| crystal | symmetry | system | method | result | lab value |
|---|---|---|---|---|---|
| Pb6SSeTe4 | #8 | - | HISS+SOC | calculated lowest direct band-gap energy E_dir 0.462 eV | - |
| HfSn2S6 | #162 | - | GW (G₀W₀@r²SCAN) | calculated lowest direct band-gap energy E_dir 1.969 eV | - |
| 2H-molybdenum(IV) telluride | #194 | +1.5% biaxial strain in the (11-20) plane | HISS | calculated lowest direct band-gap energy E_dir 1.376 eV | unstrained MoTe2 (P63/mmc): smallest direct gap = 1.03 eV (room-temperature photoluminescence) |
| tungstia (WO3) | #60 | at 8 GPa | r²SCANh | calculated lowest direct band-gap energy E_dir 2.801 eV | WO3 (P21/c) at ambient pressure: smallest direct gap = 3.5 eV (direct optical gap, photoelectrochemical) |
| zirconium(IV) oxide (ZrO2) | #152 | - | HSE06@PBE | calculated lowest direct band-gap energy E_dir 6.203 eV | ZrO2 (monoclinic, P21/c): smallest direct gap = 5.3 eV (electron energy loss spectroscopy) |
| Ag3BiGa2Se6 | #82 | - | DFT-HSE06 | calculated lowest direct band-gap energy E_dir 1.805 eV | - |
| MgHg7Te8 | #121 | - | r²SCAN0 | calculated lowest direct band-gap energy E_dir 0.896 eV | - |
| Cs3K2AgSb2 | R-3m | -3.6% biaxial strain in the (10-10) plane, other dimensions held | DFT-HSE06 | calculated lowest direct band-gap energy E_dir 2.074 eV; reciprocal of the direction-averaged inverse hole effective mass 1.135 m₀; ΔE vs. the undeformed cell 14.09 meV/atom; ⟨σ∥⟩ (tension positive) -1.599 GPa | - |
| BaPd2O4 | #11 | - | N12-SX | calculated lowest direct band-gap energy E_dir 2.436 eV | - |
| C6H12Te2 | #2 | - | RS-DDH+SOC | calculated lowest direct band-gap energy E_dir 2.991 eV | - |
| Ti3Pd3GeSi2 | #44 | - | WC | calculated lowest direct band-gap energy E_dir 0.873 eV | - |
| Cs2SnIClBr2 | Pm | - | RS-DDH | calculated lowest direct band-gap energy E_dir 2.370 eV | - |
| B6PAs3Sb2 | #156 | - | M06-HF | calculated lowest direct band-gap energy E_dir 5.982 eV | - |
| C2H4N4 | #14 | at 1 GPa | N12 | calculated lowest direct band-gap energy E_dir 5.032 eV | - |
| Mg2AgAlTe4 | #121 | - | DFT-PBEsol | calculated lowest direct band-gap energy E_dir 1.659 eV | - |
| 21H-carborundum | - | -2% biaxial strain in the (0001) plane | DFT-r2SCAN | calculated lowest direct band-gap energy E_dir 3.108 eV | unstrained SiC (3C, F-43m): smallest direct gap = 6.0 eV (298 K) |